crystal; space group; case; measured; method; result
GeSiO₄; P2₁, No. 4; B at the Si position, 1 in every 4 substituted; -; DFT-PBE; "calculated widest band gap in the vicinity of the Fermi level 3.652 eV; calculated energy gap between occupied and unoccupied states 0.168 eV"
Zn₄SnSiO₈; I4̄, No. 82; Li at the Zn position, 1 in every 8 substituted; -; DFT-HSE06; "calculated widest band gap in the vicinity of the Fermi level 3.232 eV; calculated energy gap between occupied and unoccupied states 0.213 eV; total spin moment per cell 1 μB; largest atomic spin magnetic moment 0.310 μB"
scandium gallium aluminum oxide (Sc₂GaAlO₆); Cm, No. 8; -; -; DFT-PBEsol; "calculated widest band gap in the vicinity of the Fermi level 2.873 eV; calculated energy gap between occupied and unoccupied states 2.873 eV"
InGaSSe; P-6m2; neutral S vacancy, 32-atom cell; -; DFT-HSE06; "calculated widest band gap in the vicinity of the Fermi level 0.960 eV; calculated energy gap between occupied and unoccupied states 0.960 eV"
2H-SnS₂; -; Hf at the Sn position, 1 in every 9 substituted; undoped SnS2 (2H polytype, hexagonal layered, P-3m1): band gap 2.25 eV (single crystal, 300 K, FTIR optical absorption); LDA (VWN); "calculated widest band gap in the vicinity of the Fermi level 0.729 eV; calculated energy gap between occupied and unoccupied states 0.729 eV"
GaAl2N3; P3m1; -; GaAl2N3 (alloy, P63mc): band gap 4.87 eV (film, optical transmittance and reflectance); DFT-PBEsol; "calculated widest band gap in the vicinity of the Fermi level 2.959 eV; calculated energy gap between occupied and unoccupied states 2.959 eV"
cadmium zinc tin oxide (CdZnSnO₄); Imma, No. 74; neutral vacant Zn site, 28 atoms/cell; -; DFT-HSE06; "calculated widest band gap in the vicinity of the Fermi level 1.598 eV; calculated energy gap between occupied and unoccupied states 0.000 eV; total spin moment per cell 2 μB; largest atomic spin magnetic moment 0.384 μB"
defect chalcopyrite CdAl2Te4; I-4; Sn substituting for Al (site 2 of 2), 1 in 10; -; DFT-PBE; "calculated widest band gap in the vicinity of the Fermi level 0.929 eV; calculated energy gap between occupied and unoccupied states 0.000 eV"